{"formula": "ordered Zn₀.₇₅Cd₀.₂₅O", "sg": "Pm-3m, cubic", "xc": "GGA-PBE", "formation energy [eV per atom]": -1.12}
{"formula": "Ta₂Si₃C₅", "sg": "I-4m2, tetragonal", "xc": "GGA-PBEsol", "formation energy [eV per atom]": 0.13}
{"formula": "LaSb2", "sg": "Cmce", "xc": "PBE+D3(BJ)", "remark": "doubtful: it includes the strain energy of another functional's geometry", "formation energy [eV per atom]": -0.89, "expt.": "formation enthalpy = -276 kJ/mol (300 K, direct-reaction isoperibol calorimetry)"}
{"formula": "PdIn₄", "sg": "Ccce, orthorhombic", "xc": "GGA-PBE", "formation energy [eV per atom]": -0.20}
{"formula": "bronze-phase titanium dioxide", "xc": "GGA-PBEsol", "formation energy [eV per atom]": -3.16, "expt.": "TiO2 (phase not stated): formation enthalpy = -912 kJ/mol, or -3.15 eV/atom (rhombic form)"}
{"formula": "w-BN", "sg": "P63mc", "xc": "PET-MAD-S 1.6 (machine-learned potential)", "formation energy [eV per atom]": -1.34, "expt.": "formation enthalpy = -262 kJ/mol, or -1.36 eV/atom (w-BN (wurtzitic), 298 K, derived from measured w-BN to h-BN transformation enthalpy, differential scanning calorimetry)"}
{"formula": "rock-salt titanium nitride", "sg": "Fm-3m, cubic", "xc": "r²SCAN", "remark": "doubtful: it includes the strain energy of another functional's geometry", "formation energy [eV per atom]": -1.96, "expt.": "formation enthalpy = -336 kJ/mol, or -1.74 eV/atom (NaCl type, 298 K)"}
{"formula": "SrNi₂Ge₂", "sg": "I4/mmm, tetragonal", "xc": "PET-OMat-S (machine-learned potential)", "formation energy [eV per atom]": -0.51}
{"formula": "ZrGeSi₄N₈", "sg": "Pm, monoclinic", "xc": "LDA", "remark": "doubtful: it includes the strain energy of another functional's geometry", "formation energy [eV per atom]": -1.37}
{"formula": "CuS₂ (copper disulfide)", "sg": "Pa-3, cubic", "xc": "GGA-PBE", "formation energy [eV per atom]": -0.10}
{"formula": "MgZn5O6", "sg": "R3", "xc": "PBEsol+D3", "remark": "doubtful: it includes the strain energy of another functional's geometry", "formation energy [eV per atom]": -1.68}
{"formula": "TaNbAl6", "sg": "C2/m", "xc": "GGA-PBEsol", "formation energy [eV per atom]": -0.38}
{"formula": "CaSn₃SeS₃", "sg": "P4/mmm, tetragonal", "xc": "MACE-MPA-0+D3(BJ) (machine-learned potential)", "formation energy [eV per atom]": -0.95}
{"formula": "BaAl₄", "sg": "I4/mmm, tetragonal", "xc": "GGA-PBEsol", "remark": "doubtful: it includes the strain energy of another functional's geometry", "formation energy [eV per atom]": -0.28, "expt.": "formation enthalpy = -28 kcal/mol (298 K)"}
{"formula": "HfTe₂ (hafnium ditelluride)", "sg": "P-3m1, trigonal", "xc": "MACE-MPA-0 (machine-learned potential)", "remark": "doubtful: it includes the strain energy of another functional's geometry", "formation energy [eV per atom]": -0.83}
{"formula": "SrTiO3", "sg": "P4/mbm", "xc": "GGA-PBEsol", "formation energy [eV per atom]": -3.28, "expt.": "SrTiO3 (Pm-3m): formation enthalpy = -1671 kJ/mol (298 K, Kubaschewski's thermochemical tables)"}